DFT results

LiScTe2 (R-3m, No. 166); HSE06; calculated smallest direct gap 2.085 eV; hole mass (harmonic mean over directions) 0.298 m_e
InGa4As3Sb2 (R3m, No. 160); PBEsol; volume 26 Å³ per atom
NbMoSSe3 (P3m1, No. 156); LDA; formation energy -0.9 eV per atom
BeZn2Te3 (P3m1, No. 156), P = 2 GPa; LDA+U; volume 24 Å³ per atom
Tl3AsSe3 (R3m), at 1.5 GPa; r2SCAN (remark: without LO-TO splitting); highest zone-center phonon frequency 246 cm⁻¹
TiAu2Cu (P4/mmm, No. 123); HSE06; calculated band gap 0.0 eV
B2NP (P-4m2, No. 115); PBEsol; lowest optical phonon at the zone centre (negative if imaginary) 255.6 cm⁻¹
spinel CdIn2O4 (Fd-3m); vdW-DF-cx; volume 14 Å³ per atom [observed: volume = 13.75 Å³/atom (diffraction)]